First-principles data

## tetragonal In2 Mg1 (I4/mcm, #140)
HSEsol results
remark: without LO-TO splitting
highest zone-center phonon: 301 cm-1

## Ga3Al5P8 (R3m)
GGA-PBEsol results
remark: without LO-TO splitting
highest zone-center phonon: 473 cm-1

## cubic Cu2 Pb1 Y1 (Fm-3m, #225)
DFT-LDA results
remark: without LO-TO splitting
highest zone-center phonon: 173 cm-1

## orthorhombic Se1 Te2 Zn3 (Imm2, #44)
PET-OMAD-S+D3(BJ) (machine-learned potential) results
remark: without LO-TO splitting
highest zone-center phonon: 228 cm-1

## Li2AlGaSe4 (I-4)
HSE results
remark: without LO-TO splitting
highest zone-center phonon: 362 cm-1

## monoclinic Cu2 Ni1 Sn4 (C2/m, #12), uniaxial strain ε = -1% along [001]
PET-OMat-S (machine-learned potential) results
remark: without LO-TO splitting
highest zone-center phonon: 224 cm-1

## trigonal Mg3 Pb3 Se5 Te1 (P3m1, #156)
r²SCAN results
remark: without LO-TO splitting
highest zone-center phonon: 289 cm-1

## tetragonal Hf1 Mo5 Nb2 (I4/mmm, #139)
PET-OMAD-S (machine-learned potential) results
remark: without LO-TO splitting
highest zone-center phonon: 244 cm-1

## tetragonal ordered GaP0.75Sb0.25 (I-42m, #121)
GGA-PBEsol results
remark: without LO-TO splitting
highest zone-center phonon: 364 cm-1

## trigonal Cd1 Cl6 Cs1 Tl1 (P312, #149), (0001)-plane biaxial strain: -0.75%
r²SCAN results
remark: without LO-TO splitting
highest zone-center phonon: 248 cm-1

## cubic Al4 As3 Bi1 (P-43m, #215)
MACE-MPA-0 (machine-learned potential) results
remark: without LO-TO splitting
highest zone-center phonon: 331 cm-1

## rhombohedral B1 N4 P1 Si1 (R3, #146), (10-10)-plane biaxial strain: +4.5%
r2SCAN+D4 results
remark: without LO-TO splitting
highest zone-center phonon: 1228 cm-1

## MgSc2SiO6 (R-3)
r2SCAN+D3(BJ) results
remark: without LO-TO splitting
highest zone-center phonon: 775 cm-1

## orthorhombic Ag1 Hf1 (Pmma, #51)
PET-OMAD-S (machine-learned potential) results
remark: without LO-TO splitting
highest zone-center phonon: 160 cm-1

## orthorhombic Ag1 Au1 Se6 Sr2 Y2 (Amm2, #38)
HSE results
remark: without LO-TO splitting
highest zone-center phonon: 192 cm-1

## spinel Mg2GeO4, uniaxial strain ∥ [001]: +3%, transverse dimensions constant
GGA-PBEsol results
remark: without LO-TO splitting
highest zone-center phonon: 717 cm-1
experiment: unstrained Mg2GeO4 (Fd-3m): highest zone-centre phonon 777 cm⁻¹ (powder, Raman)